SevenNet-l3i5 (machine-learned potential) predicts that ScCu2O4 (space group I4_1/a, No. 88) has a K0 of 175 GPa.
MACE-MPA-0 (machine-learned potential) gives WC-type TaC an atomic volume of 11.6 Å³ per atom. Measurements on TaC (Fm-3m) find a volume of 11.04 Å³/atom (diffraction).
r²SCAN+D3(BJ) gives In2S2Se (space group R-3m, No. 166) (on the lattice of Sb2S2Se) a K0 of 21 GPa.
DFT-r2SCAN predicts that RhAg3Cu4 (space group P2/m, No. 10) (+0.8% biaxial strain in the (001) plane) has a longest center-to-vertex distance in the Ag coordination polyhedron of 2.820 Å and a strain component in the direction normal to (001) of -0.666 %.
DFT-PBEsol gives B2 CaO (at 4 GPa) a hole effective mass (harmonic mean over directions) of 0.681 m_0.
TM gives Hg3Zn3Se4Te2 (space group P3m1, No. 156) (remark: doubtful: it includes the strain energy of another functional's geometry) a ΔHf of -0.28 eV per atom.
DFT (LDA) gives Sn2GeSiN4 (space group I-42m) (remark: doubtful: it includes the strain energy of another functional's geometry) a ΔHf of -0.11 eV per atom.
HSE06+BSE gives GeSe2 (space group I-42d) (-1.5% biaxial strain in the (110) plane) a n_BSE(589 nm) of 3.050. Experimentally, unstrained GeSe2 (phase not stated) has a refractive index of 3.32 (at 589 nm, greatest principal value).
DFT-PBEsol predicts that WAs2 (space group C2/m, No. 12) (+0.8% biaxial strain in the (001) plane) has an atomic volume of 16.9 Å³ per atom.
DFT-PBEsol predicts that Zr7C3N4 (space group R-3m, No. 166) has a ΔHf of -1.55 eV per atom.
DFT-r2SCAN gives FeNi2 (space group P-3m1, No. 164) a net spin moment of 1.39 μB per atom. When FeNi2 (alloy, Fm-3m) is measured, the saturation moment per atom is 1.444 μB (2 K, SQUID).
PET-OMat-S (machine-learned potential) predicts that U2CoPtGe (space group Pmc21) has a K0 of 143 GPa.
MS0 predicts that MgLaCu2Sb2 (space group P-3m1, No. 164) has an atomic volume of 21.0 Å³ per atom.
DFT (LDA) predicts that orthorhombic GeTe (at 4 GPa) (remark: doubtful: so small a gap may close between the k-points) has a strong-absorption onset (α = 10 μm⁻¹) of 0.396 eV, a R(589 nm) of 81.28 %, a refractive index at 589 nm of 2.737, an optical extinction coefficient at a wavelength of 589 nm of 6.673, a refractive index at 193 nm of 1.705 and an optical extinction coefficient at a wavelength of 193 nm of 2.280. Experimentally, GeTe (R3m) at ambient pressure has a refractive index of 6 (polycrystal, 298 K, zero-frequency limit, electronic part only).
mBEEF predicts that C10H10Fe (space group P2_1/c, No. 14) (at 2 GPa) has a calculated VBM–CBM gap of 3.14 eV.
DFT-HSE06 gives MgCdY6Si4 (space group P4/mmm, No. 123) a calculated VBM–CBM gap of 0.00 eV.
DFT-PBEsol predicts that Li3VTe4 (space group P-43m, No. 215) has a birefringence Δn (ne − no) of 0.000.
DFT-PBEsol gives Sc2Zn5Ga (space group Amm2, No. 38) a density of states within about 0.2 eV of the Fermi energy of 0.453 states/eV per atom.
r²SCAN+rVV10 predicts that CaLaPt2Si4 (space group Amm2, No. 38) has a density of states within about 0.2 eV of the Fermi energy of 0.372 states/eV per atom.
PET-OMat-S (machine-learned potential) gives Cr2MoCu12 (space group I4/m) a K0 of 133 GPa.
TASK gives CsTlIn2ICl3 (space group Cm, No. 8) an average electron effective mass of 0.95 m_0.
r²SCAN+rVV10 predicts that Sb4S3 (space group R-3m) (-2% biaxial strain in the (0001) plane) has an a-axis lattice constant of 3.945 Å, a c-axis lattice parameter of 41.27 Å, a crystallographic density Dx of 5.224 g/cm³, a mean nearest-neighbour (NN) spacing of 2.751 Å, a min. S–1NN distance of 2.680 Å and a longest center-to-vertex distance in the S coordination polyhedron of 2.883 Å.
DFT-HSE06 predicts that ordered CdS0.75Se0.25 (space group Pmn2_1, No. 31) has an a-axis lattice constant of 8.434 Å, a length of lattice vector b of 7.302 Å, a c-axis lattice parameter of 6.855 Å, a crystallographic density Dx of 4.915 g/cm³ and a mean nearest-neighbour (NN) spacing of 2.563 Å.
r²SCAN+D3(BJ) predicts that CuGaTe2 (space group Pm, No. 6) (+1.6% biaxial strain in the (001) plane) has an a-axis lattice constant of 4.215 Å, a length of lattice vector b of 4.186 Å, a c-axis lattice parameter of 5.957 Å, a crystallographic density Dx of 6.141 g/cm³, a mean nearest-neighbour (NN) spacing of 2.641 Å and a min. Ga–1NN distance of 2.637 Å. In experiments on unstrained CuGaTe2 (chalcopyrite, I-42d), the density is 5.99 g/cm³.
DFT-HSE06 gives Ca2ScAg4Ge3 (space group P-4m2, No. 115) an atomic volume of 21.4 Å³ per atom.
DFT-r2SCAN predicts that ZnGaSnBi3 (space group Imm2, No. 44) (on the lattice of ZnGaSnSb3) has a mean nearest-neighbour (NN) spacing of 2.678 Å and an avg. NN distance at the Bi site (4 neighbors) of 2.716 Å.
PET-MAD-S 1.6 (machine-learned potential) predicts that BaCaMg4As4 (space group Cmme, No. 67) (remark: without LO-TO splitting) has a top zone-centre optical mode of 375 cm^-1.
DFT-r2SCAN gives Sr2CdH6 (space group I4/mmm, No. 139) an atomic volume of 12.9 Å³ per atom.
DFT-HSE06 predicts that BaNiF6 (space group R-3m, No. 166) (+3% biaxial strain in the (0001) plane) has an atomic volume of 14.4 Å³ per atom.
DFT-PBEsol gives AgSbSe (space group Pnma) a Hill shear modulus of 11.37 GPa, a VRH Young's modulus of 31.45 GPa, a ν (Hill average) of 0.383, an aggregate compressional wave velocity VP of 3.166 km/s, a polycrystalline transverse sound velocity of 1.377 km/s and a θD from elastic constants of 151.6 K.
DFT-PBEsol predicts that Cr2FeGaN (space group P4/mmm) (+2.4% biaxial strain in the (001) plane, other dimensions held) has a net spin moment of 0.26 μB per atom.
MS1 gives PdPtAu7 (space group P-31m, No. 162) a calculated VBM–CBM gap of 0.00 eV.